{"compound": "HfTiMoS6", "system": "ultrathin sheet", "method": "HSE06", "largest local magnetic moment (spin contribution) [μ_B]": 1.802}
{"compound": "Co2VO3F3", "space_group": "Pmn2_1", "method": "PBE+U", "largest local magnetic moment (spin contribution) [μ_B]": 2.740}
{"compound": "HfVO4", "space_group": "P-4m2", "method": "PBE", "largest local magnetic moment (spin contribution) [μ_B]": 1.045}
{"compound": "calcite-type FeBO3", "system": "spin-polarized, FM", "method": "rSCAN", "largest local magnetic moment (spin contribution) [μ_B]": 4.208, "expt.": "FeBO3 (R-3c): ordered moment 4.7 μB (for Fe, at 77 K)"}
{"compound": "AgCrS2", "space_group": "R3m", "system": "ε = +1.5% along [1-100], all other strain components zero", "method": "PBE", "largest local magnetic moment (spin contribution) [μ_B]": 3.236, "expt.": "AgCrS2 (R3m): ordered moment 2.66 μB (for Cr, at 1.5 K, by neutron diffraction, on a powder)"}
{"compound": "Sr3Mn2WO9", "space_group": "P6_3mc", "method": "PBE+U", "largest local magnetic moment (spin contribution) [μ_B]": 4.360}
{"compound": "Mg2MnV2O8", "space_group": "C2/c", "method": "r2SCAN", "largest local magnetic moment (spin contribution) [μ_B]": 4.410}
{"compound": "VCl3", "space_group": "R-3", "system": "+1% (0001) biaxial strain", "method": "rVV10", "remark": "not the ground state", "largest local magnetic moment (spin contribution) [μ_B]": 1.662, "strain energy [meV per atom]": 0.886, "mean in-plane stress σ_∥ (positive = tensile) [GPa]": 0.609}
{"compound": "SrNi3Sn4O12", "space_group": "Im-3", "method": "r2SCAN", "largest local magnetic moment (spin contribution) [μ_B]": 1.690}
{"compound": "BaSrRuTiO6", "space_group": "P4_2/mmc", "method": "HSE06", "remark": "doubtful", "largest local magnetic moment (spin contribution) [μ_B]": 1.121}
{"compound": "VSnS4", "space_group": "P-3m1", "method": "PBE+D3(BJ)", "largest local magnetic moment (spin contribution) [μ_B]": 1.087}
{"compound": "cubic perovskite KNiF3", "space_group": "Pm-3m", "system": "-2.4% strain applied along the [110] axis", "method": "PBE", "largest local magnetic moment (spin contribution) [μ_B]": 1.534, "stress along the uniaxial loading direction (positive for tension) [GPa]": -2.436, "expt.": "unstrained KNiF3 (cubic, Pm-3m): ordered moment 2.2 μB (for Ni, 4.2 K)"}
{"compound": "hexagonal close-packed Ni", "system": "ferromagnetic (11-20) planes stacked antiferromagnetically", "method": "PBEsol", "largest local magnetic moment (spin contribution) [μ_B]": 0.000, "expt.": "Ni (Fm-3m): ordered moment 0.6 μB (for Ni, reduced to saturation at 0 K)"}
{"compound": "Cu2FeSnS4", "space_group": "Fmm2", "method": "PBE", "largest local magnetic moment (spin contribution) [μ_B]": 2.904}
{"compound": "PbNiAsO4", "space_group": "P-1", "method": "PBE+U", "largest local magnetic moment (spin contribution) [μ_B]": 1.060}
{"compound": "MnGeO3", "space_group": "R3c", "system": "external pressure of 10 GPa", "method": "mBJ", "remark": "not the ground state", "largest local magnetic moment (spin contribution) [μ_B]": 4.531, "expt.": "MnGeO3 (orthorhombic, Pbca) at ambient pressure: ordered moment 4.27 μB (for Mn, 1.1 K, Mn II site)"}
{"compound": "Fe3GaO6", "space_group": "R3", "system": "-0.5% (0001) biaxial strain", "method": "mBJ", "largest local magnetic moment (spin contribution) [μ_B]": 4.085}
{"compound": "NiO", "space_group": "R-3m", "method": "r2SCAN", "largest local magnetic moment (spin contribution) [μ_B]": 1.560, "expt.": "ordered moment 2 μB (rhombohedral, for Ni, neutron diffraction)"}
{"compound": "Cs3Mn2VO8", "space_group": "P-3m1", "method": "PBE+U", "largest local magnetic moment (spin contribution) [μ_B]": 2.090}
{"compound": "CsCrCl3", "space_group": "P63/mmc", "method": "HSE06", "largest local magnetic moment (spin contribution) [μ_B]": 3.786, "expt.": "CsCrCl3 (phase not stated): ordered moment 3.2 μB (for Cr, neutron diffraction)"}
{"compound": "Mn2FeB2O6", "space_group": "Pnnm", "method": "PBE+U", "largest local magnetic moment (spin contribution) [μ_B]": 4.640}
{"compound": "KEuHfNbO6", "space_group": "F-43m", "method": "PBEsol", "largest local magnetic moment (spin contribution) [μ_B]": 6.726}
{"compound": "RbGdHgSe3", "space_group": "Cmcm", "method": "PBE+U", "largest local magnetic moment (spin contribution) [μ_B]": 6.870}
{"compound": "Na4Ti3NiO8", "space_group": "R-3m", "method": "PBE+U", "largest local magnetic moment (spin contribution) [μ_B]": 1.770}